Simulation summary

- MgMnGe, (001) film, thickness of about 13 Å, with substitution of the outermost Mg by Ga: PBE magnetic moment 0.75 μB per atom
- In3Ga3Sb5As (Cm, #8): PBEsol bulk elastic modulus 48 GPa
- ScGa3Al2N6 (Cm, #8), neutral nitrogen vacancy defect (site 1 of 6), 36-atom cell, chemical potentials of the pure elements: SevenNet-0 (machine-learned potential) ΔEf 4.47 eV
- alpha-tungsten: PBE mean atomic volume 16.2 Å³ per atom [experimental value: volume 15.85 Å³/atom (298 K, diffraction)]
- TiSnO4(100) (I-4m2, #119), 3.8 Å thick film: LDA E_surf 0.85 J m⁻²
- alpha-yttrium trialuminide, neutral yttrium vacancy defect, 24-site supercell: LAK density of electronic states g(E) within roughly 0.4 eV on either side of the Fermi level 0.380 states/eV per atom
- LiFeP(100) (P4/nmm, #129), 5.5 Å thick film: LDA (remark: doubtful) density of electronic states g(E) within roughly 0.2 eV on either side of the Fermi level 0.956 states/eV per atom
- ScAlIn2O6 (R3, #146): PW91 electron band mass 0.31 m0
- Bi2Te3 (R-3m), sheet, 2 layers: PBE+D3 electron affinity χ 4.42 eV [experimental value: Bi2Te3 (R-3m): electron affinity 5.2 eV]
- SnSiO4 (C222_1, #20): PBEsol G_VRH 15.83 GPa, Hill Young's modulus EH 31.54 GPa
- La3Si2 (P4/mbm), Bi substituting for Si, 1 in 12: LDA density of electronic states g(E) within roughly 0.4 eV on either side of the Fermi level 0.941 states/eV per atom
- beryllium telluride(110) (F-43m, #216), 11.9 Å thick film: LAK valence band maximum below the vacuum level 5.39 eV
- SnPbSSe, sheet: HSE06 (remark: doubtful: it includes the strain energy of another functional's geometry) enthalpy of mixing from the two-dimensional end members Sn2SSe and Pb2SSe of the same structure type -2.739 meV atom⁻¹
- Heusler MnNi2Al(110), 6.1 Å thick film: LDA magnetic moment 0.99 μB per atom
- TaSiC2 (P6_3mc, #186): PBEsol (remark: without LO-TO splitting) highest optical phonon frequency at Γ 712 cm-1
- K3NaTa2Nb2O12 (P-4m2, #115): SevenNet-l3i5+D3(BJ) (machine-learned potential) (remark: doubtful: the cell and its end members may not have kept one structure) enthalpy of mixing ΔH_mix from the Fm-3m end members K2TaNbO6 and Na2TaNbO6 -0.194 meV atom⁻¹
- titanium dioxide-II(100), 9.1 Å thick film: HSEsol theoretical band-gap energy 3.91 eV [experimental value: TiO2 (Pbcn): band gap 3.18 eV (powder, nanostructure, valence-loss EELS and UV-VIS diffuse reflectance)]
- SiGe (P-6m2, #187), with +0.8% equibiaxial strain applied parallel to (0001): r2SCAN theoretical largest gap near EF 0.603 eV, theoretical energy gap between occupied and unoccupied states 0.603 eV [experimental value: Si0.5Ge0.5 (alloy, amorphous): optical gap 1.43 eV (film, hydrogenated a-Si,Ge:H, about 50 at.% Ge, magnetron sputtered, Tauc plot)]
- α-GeSe (Pnma), sheet, 1 layer: HSE03 electron affinity χ 3.27 eV [experimental value: GeSe (Pnma): electron affinity 4.27 eV (ionisation energy less the band gap)]
- Si7C (P-43m, #215), boron on the carbon site, sublattice concentration 1/4: r2SCAN (remark: doubtful: it includes the strain energy of another functional's geometry) substitutional energy -0.68 eV
- C49 TiSi2 (Cmcm): PBE formation energy from the elements -0.56 eV/atom [experimental value: TiSi2 (Fddd): formation enthalpy -170 kJ/mol (give or take 0.029, by high-temperature calorimetry)]
- GeSi3 (P3m1, #156), arsenic on the germanium site, doped at 1 in 9, biaxially strained by -1.5% in the (0001) plane: PW91 (remark: doubtful) total spin moment per cell 0.381 μB, largest local magnetic moment (spin contribution) 0.008 μB
- CoAl, (001) film, about 12 Å thick (on the ordered crystal's own axes): optB86b-vdW density of electronic states g(E) within roughly 0.2 eV on either side of the Fermi level 0.870 states/eV per atom, spin polarization near the Fermi level -21.29 %, largest local magnetic moment (spin contribution) 0.462 μB
- wolframite-type scandium tantalate, neutral tantalum-on-scandium antisite defect, 24-atom cell, chemical potentials of the pure elements: r2SCAN+D3(BJ)-ATM (remark: doubtful: it includes the strain energy of another functional's geometry) ΔEf 4.94 eV
- C54 titanium digermanide(010) (Fddd, #70), 4.3 Å thick film: PBEsol E_surf 1.66 J m⁻²
- HgZnS2 (P6_3mc, #186): r2SCAN+SOC (remark: doubtful: it includes the strain energy of another functional's geometry) formation energy from the elements -0.59 eV/atom
- TaVNb4N6 (P-62m, #189): revPBE density of electronic states g(E) within roughly 0.4 eV on either side of the Fermi level 0.131 states/eV per atom
- MoSiC2 (P-4m2, #115), gallium on the molybdenum site, sublattice concentration 1/8: PBEsol a 3.116 angstrom, unit cell dimension c 4.773 angstrom, avg. dopant–NN distance (4 neighbors) 2.050 angstrom, volumetric strain based on volume per atom -0.303 %
- Al3GaP4 (P-43m, #215): r2SCAN mean atomic volume 20.4 Å³ per atom
- VCoSi (Pnma), (100) surface, 8.9 Å film: PBEsol (remark: doubtful: it includes the strain energy of another functional's geometry) E_surf 3.53 J m⁻²
- Bi2O2IBr (Pmn2_1, #31): r2SCAN density 7.425 g/cm3, average nearest-neighbor distance 2.496 angstrom, a 3.970 angstrom, length of lattice vector b 7.637 angstrom, unit cell dimension c 9.689 angstrom, mean interatomic distance between bromine and its 3 nearest neighbouring atoms 3.224 angstrom
- MgPbO2 (P4mm), sheet, 4 layers: HSE06@PBE theoretical Eg (direct) 2.929 eV